Calculated properties

PBEsol+D3(BJ) gives BaCa2Bi2 (space group P-3m1) a volume of 37.3 Å³ per atom.
PET-OMat-S (machine-learned potential) gives BiSnIn2Pd (space group P3m1) a volume of 27.1 Å³ per atom.
r²SCAN+SOC predicts that YLu3Al4 (space group Im-3m) has an average DOS within approximately ±0.4 eV of the Fermi level of 0.403 states/eV per atom and an energy relative to the composition-weighted average of YAl and LuAl in their Pm-3m forms of 7.604 meV atom⁻¹.
mBEEF gives Sn2O3 (space group P21/c) (remark: doubtful: it includes the strain energy of another functional's geometry) a formation enthalpy of -1.56 eV per atom.
LDA+U gives SnPbBa2O6 (space group C2/m) a calculated band gap of 0.37 eV.
PBEsol gives Cu2AgPd3 (space group P-3m1) a formation enthalpy of -0.06 eV per atom.
PBEsol gives SnSrF6 (space group R-3) a conduction-band effective mass of 0.73 m_0.
PBEsol gives Zn2CdS3 (space group I-4m2) ((001)-plane biaxial strain: +0.75%) a volume of 21.0 Å³ per atom.
mBEEF predicts that CaZr2Ir2 (space group I4/mmm) (-3% biaxial strain in the (001) plane) has a volume of 21.4 Å³ per atom.
GW (G0W0@HSE06) predicts that TeSeO6 (space group R-3) has a calculated band gap of 3.27 eV.
r²SCAN+D3(BJ) gives scheelite yttrium niobate a frequency of the lowest Γ-point optical mode (negative values denote imaginary frequencies) of 109.8 cm-1, an ε∞ (isotropic average) of 4.445, an orientationally averaged refractive index in the long-wavelength limit of 2.108 and a refractive index difference ne − no of -0.063.
PBEsol predicts that ordered GaAs0.4Sb0.6 (space group Imm2) (remark: without LO-TO splitting) has an ω_max(Γ) of 250 cm-1.
PBEsol gives Ce2N2Se (space group P-3m1) ((0001)-plane biaxial strain: -3%) a frequency of the lowest Γ-point optical mode (negative values denote imaginary frequencies) of 121.9 cm-1.
r2SCAN gives CuKH2 (space group C2/m) a calculated minimum vertical band gap of 1.792 eV.
PBEsol gives FeGa2Si (space group P63/mmc) (-3.6% biaxial strain in the (0001) plane) a calculated band gap of 0.00 eV.
PBEsol gives B3 magnesium telluride ([001] axis strained uniaxially by +2%) a static dielectric constant ε0 of 7.9. Measurements on unstrained MgTe (β, wurtzite, P63mc) find a static permittivity of 6.1.
PBEsol predicts that Zr4BN3 (space group Pm-3m) has a volume of 12.3 Å³ per atom.
TM gives ZrZn (space group P-3m1) a volume of 19.1 Å³ per atom. When ZrZn (Pm-3m) is measured, the volume is 18.56 Å³/atom (diffraction).
LAK gives AlGaB2N4 (space group Pm) a calculated minimum vertical band gap of 4.804 eV.
optPBE-vdW predicts that ZnMg4S3Se2 (space group R3m) ((0001)-plane biaxial strain: +0.5%) has a calculated minimum vertical band gap of 2.110 eV.
OFR2 predicts that CrCu3 (space group Pm-3m) has a formation enthalpy of 0.21 eV per atom.
evGW0@r²SCAN predicts that RuScNaH6 (space group F-43m) has a calculated band gap of 3.98 eV.
PBEsol+D3(BJ) predicts that ordered In0.8Ga0.2Sb (space group Imm2) (remark: doubtful: it includes the strain energy of another functional's geometry) has a formation enthalpy of 0.02 eV per atom.
r2SCAN gives K3Li2I5 (space group Imm2) a frequency of the lowest Γ-point optical mode (negative values denote imaginary frequencies) of 32.23 cm-1, an ε∞ (isotropic average) of 2.838 and an orientationally averaged refractive index in the long-wavelength limit of 1.685.